Simulation summary

InGe3Te (space group P-3m1) was studied in r²SCAN+rVV10, where its calculated band-gap energy equals 0.08 eV.

FLuO2Pb (space group No. 62) was studied in HSE, where its calculated smallest valence-to-conduction band separation at the same k-point equals 4.10 eV.

F7LaSn (space group No. 59) was studied in r²SCAN+rVV10, where its bulk modulus equals 43 GPa.

Mg2P2Zn (space group No. 164) was studied in r²SCAN, where its magnetization M equals 0.00 Bohr magnetons per atom.

Within r²SCAN, MgO4ScV (space group No. 74) is found to have a theoretical density of 3.90 g cm⁻³ and an atomization energy per atom of 6.25 eV per atom.

Within GGA-PBE, LiAlGe (space group F-43m) is found to have a theoretical density of 3.25 g cm⁻³, a signed distance to the hull of all other phases (positive above) of -106 meV/atom and an atomization energy per atom of 3.22 eV per atom.

Within GGA-PBE, Sr2TiH6 (space group P-3m1) is found to have a formation energy per atom of -0.39 eV per atom.

Ag2GeHgTe4 (space group No. 121) was studied in r²SCAN, where its average volume per atom equals 32.3 Å^3/atom.

Within r²SCAN+rVV10 with independent particles and G0W0's gap, where absorption reaches 1 per μm, AgInP2Se6 (space group No. 163) (gap: G0W0, wavelength: 475, thickness: 500) (remark: by direct transitions alone, 0.61 eV above the indirect gap) is found to have a photon energy at α = 1 × 10⁴ cm⁻¹ of 2.17 eV.

Within r²SCAN, Cl4Li4MnO (space group No. 8) is found to have a formation energy per atom of -2.00 eV per atom.

Li6N3Ni (space group No. 8) was studied in r²SCAN, where its average volume per atom equals 9.4 Å^3/atom.

Within r²SCAN, ordered Rb0.5Na0.5GaH2 (space group No. 11) is found to have an average volume per atom of 18.8 Å^3/atom.

NaAl4As3Te2 (space group I-4m2) was studied in HSEsol, where its magnetization M equals 0.00 Bohr magnetons per atom.

Be2CrNi4V (space group No. 123) was studied in r²SCAN, where its bulk modulus equals 185 GPa.

Within r²SCAN, N4ThTi2 (space group No. 19) is found to have a formation energy per atom of -1.72 eV per atom.

Within GGA-PBE, ZrIrSb (space group F-43m) is found to have a formation energy per atom of -0.95 eV per atom.

Within r²SCAN, B3Fe2Mn (space group No. 14) is found to have a magnetization M of 1.03 Bohr magnetons per atom.

Within r²SCAN, CsCuO2 (space group No. 63) is found to have an average volume per atom of 21.9 Å^3/atom. In the lab, it shows a volume of 21.59 Å³/atom (diffraction).

S2Tb (space group No. 9) was studied in r²SCAN (remark: 4f moments left out), where its magnetization M equals 0.00 Bohr magnetons per atom.

Within r²SCAN+rVV10, ClHg (space group No. 33) is found to have a theoretical density of 7.53 g cm⁻³, a signed distance to the hull of all other phases (positive above) of 34 meV/atom and an atomization energy per atom of 1.73 eV per atom. In experiments on Hg2Cl2 (I4/mmm), the density is 6.97 g/cm³ and the cohesive energy is 631.21 kJ/mol (enthalpy of atomisation at 298 K).

Within G0W0 with the Bethe-Salpeter equation (from r²SCAN), Ca7N9NbSi2 (space group No. 11) is found to have a calculated optical energy gap from BSE on top of G0W0 of 3.36 eV, a lowest zero-momentum exciton energy EX (G0W0/BSE) of 3.36 eV and a calculated Eb of the optical-gap exciton of 0.30 eV.

F8PdTi (space group No. 44) was studied in r²SCAN, where its formation energy per atom equals -2.48 eV per atom.

Within r²SCAN, Ca2LuRuO6 (space group Pna21) is found to have a magnetization M of 0.00 Bohr magnetons per atom.

Within r²SCAN, Gd12Co4Cu3 (space group Immm) is found to have a largest atomic magnetic moment of 7.19 μ_B, a saturation magnetic polarisation Js of 2.20 T and a magnitude of the spin polarization at the Fermi level of 16 %.